compound  symmetry  case  theory  remark  highest phonon wavenumber at q = 0 (without LO–TO splitting) [cm-1]  lab value
InSbSTe2  R3m, no. 160  -  SevenNet-0+D3(BJ) (machine-learned potential)  without LO-TO splitting  207  -
Zn2NCl  P3m1, no. 156  biaxially strained by +2% in the (0001) plane, cell otherwise fixed  LDA  without LO-TO splitting  623  -
L12 trinickel silicide  -  -  PET-OMat-S (machine-learned potential)  without LO-TO splitting  319  -
rock-salt indium mononitride  -  -  r2SCAN  without LO-TO splitting  284  InN (F-43m): highest zone-centre phonon = 457 cm⁻¹ (film, Raman scattering)
IrPtCu6  P-6m2  -  PET-OMat-S (machine-learned potential)  without LO-TO splitting  236  -
GeSi2  I-4m2  -  PBE  without LO-TO splitting  468  -
LiAgCl2  R3m  -  PET-OMat-S+D3(BJ) (machine-learned potential)  without LO-TO splitting  368  -
GeHfO4  P6_3mc, no. 186  -  PBE  without LO-TO splitting  995  -